{"compound": "BrPTe", "space_group": "P3m1", "method": "rev-vdW-DF2", "hole effective mass (harmonic mean over directions) [m₀]": 0.561, "modulus of rigidity (Hill average) [GPa]": 20.11, "E_VRH [GPa]": 49.89, "elastic tensor component C11 [GPa]": 84.46, "elastic tensor component C12 [GPa]": 20.28}
{"compound": "yttrium vanadate (YVO₄)", "space_group": "Cmcm", "method": "r2SCAN", "formation enthalpy [eV atom⁻¹]": -3.20}
{"compound": "ramsdellite titanium(IV) oxide", "system": "+2.4% (100) biaxial strain", "method": "r²SCAN+D3(BJ)", "mean clamped-ion dielectric constant": 5.700, "isotropically averaged refractive index n(λ → ∞)": 2.388, "measured": "unstrained TiO2 (anatase, I41/amd): refractive index 2.554 (at 589 nm); unstrained TiO2 (rutile, P42/mnm): electronic permittivity 7.33 (low temperature)"}
{"compound": "Ag₃K₃P₂", "space_group": "R-3m", "system": "at the lattice parameters of K₃Ag₃As₂", "method": "PBEsol", "remark": "without LO-TO splitting", "maximum zone-center phonon frequency (no LO-TO splitting) [cm⁻¹]": 308}
{"compound": "Ti2Ta4CN5", "space_group": "P3m1", "method": "TM", "remark": "doubtful: it includes the strain energy of another functional's geometry", "formation enthalpy [eV atom⁻¹]": -1.16}
{"compound": "Al₃As₂P", "space_group": "I-4m2", "system": "+1.6% (110) biaxial strain", "method": "PET-OMat-S+D3(BJ) (machine-learned potential)", "atomic volume [A^3/atom]": 22.2}
{"compound": "FeO₃Sc", "space_group": "Amm2", "method": "HSE06", "remark": "not the ground state", "maximum local spin moment [μB]": 4.010, "measured": "FeO3Sc (R3c): ordered moment 3.71 μB (for Fe, 5 K, neutron powder diffraction)"}
{"compound": "AuLa₃N₃", "space_group": "P4/mmm", "method": "vdW-DF", "DOS within ~0.2 eV of E_F [states/eV per atom]": 0.296}
{"compound": "ordered PbS₀.₄Se₀.₆", "space_group": "R-3m", "method": "LDA", "remark": "without LO-TO splitting", "maximum zone-center phonon frequency (no LO-TO splitting) [cm⁻¹]": 228}
{"compound": "Co6In2CN", "space_group": "Fm-3m", "method": "PET-OMat-S (machine-learned potential)", "bulk modulus B [GPa]": 193}
{"compound": "In₃Mg", "space_group": "I4/mmm", "system": "at the lattice parameters of TiIn₃", "method": "r2SCAN", "mean distance to the closest neighbouring atom [Å]": 2.960, "average Mg-site bond length (12 nearest neighbors) [Å]": 3.109}
{"compound": "AgCuY", "space_group": "C2/m", "method": "HSEsol", "DOS within ~0.2 eV of E_F [states/eV per atom]": 0.398}
{"compound": "LiOSeY", "space_group": "R3m", "method": "SevenNet-0+D3(BJ) (machine-learned potential)", "remark": "doubtful: it relaxed to a cell whose proportions differ from the given one's by over 8%; without LO-TO splitting", "maximum zone-center phonon frequency (no LO-TO splitting) [cm⁻¹]": 381}
{"compound": "Ge₆PbSi", "space_group": "I-4", "system": "+2% (001) biaxial strain", "method": "r2SCAN", "strain perpendicular to the (001) plane [%]": -1.535}
{"compound": "Al₃Ni₅", "space_group": "Cmmm", "method": "LDA", "theoretical electronic band gap [eV]": 0.00}
{"compound": "Al₄InP₄Sb", "space_group": "R3m", "system": "uniaxial [11-20] strain of -1.5%", "method": "M08-HX", "theoretical electronic band gap [eV]": 2.65}
{"compound": "AgBiMg", "space_group": "P4/nmm", "method": "WC", "remark": "without LO-TO splitting", "maximum zone-center phonon frequency (no LO-TO splitting) [cm⁻¹]": 199}
{"compound": "CuRhScSi₂", "space_group": "F222", "method": "LDA", "theoretical electronic band gap [eV]": 0.00}
{"compound": "Ge₃NbSiTi", "space_group": "C2", "method": "PBEsol", "atomic volume [A^3/atom]": 15.3}
{"compound": "Al₂Ga₂GeO₈", "space_group": "C2/m", "method": "r2SCAN", "formation enthalpy [eV atom⁻¹]": -2.48}
{"compound": "GaPt₆Sb", "space_group": "Fm-3m", "method": "r²SCAN+SOC", "atomic volume [A^3/atom]": 15.7}
{"compound": "Cu2HgSnSe2Te2", "space_group": "Fmm2", "method": "LDA", "DOS within ~0.4 eV of E_F [states/eV per atom]": 0.183}
{"compound": "Al₄NiRh", "space_group": "I422", "method": "HSE12s", "lowest zone-center optical phonon frequency (negative if imaginary) [cm⁻¹]": 142.9}
{"compound": "Hf₃Mo₂N₆W", "space_group": "R32", "method": "BEEF-vdW", "theoretical electronic band gap [eV]": 0.00}
{"compound": "CsRbBr2F2", "space_group": "I4mm", "method": "optPBE-vdW", "bulk modulus B [GPa]": 20}
{"compound": "NbRuIrCo", "space_group": "Pmmm", "system": "-1.6% biaxial strain in the (001) plane", "method": "MACE-MPA-0 (machine-learned potential)", "remark": "without LO-TO splitting", "maximum zone-center phonon frequency (no LO-TO splitting) [cm⁻¹]": 210}
{"compound": "ordered LaIn₀.₅Ga₀.₅", "space_group": "Fm-3m", "method": "SevenNet-0 (machine-learned potential)", "bulk modulus B [GPa]": 49}
{"compound": "Cu₄InSn", "space_group": "F-43m", "method": "MN15-L", "DOS within ~0.2 eV of E_F [states/eV per atom]": 0.230}
{"compound": "AuClCs₂", "space_group": "R3m", "method": "RS-DDH", "theoretical electronic band gap [eV]": 4.37}
{"compound": "AlGaN2", "space_group": "P4/mmm", "system": "3 + 3 superlattice", "method": "DSH", "theoretical electronic band gap [eV]": 3.59}
{"compound": "Cd₃FeIr₂", "space_group": "P4/mmm", "method": "LDA", "remark": "not the ground state", "DOS within ~0.2 eV of E_F [states/eV per atom]": 0.770, "DOS spin polarization near E_F [%]": -58.79, "maximum local spin moment [μB]": 2.509}
{"compound": "Al₂GaIn₃P₆", "space_group": "Pmm2", "method": "r2SCAN", "remark": "without LO-TO splitting", "maximum zone-center phonon frequency (no LO-TO splitting) [cm⁻¹]": 424}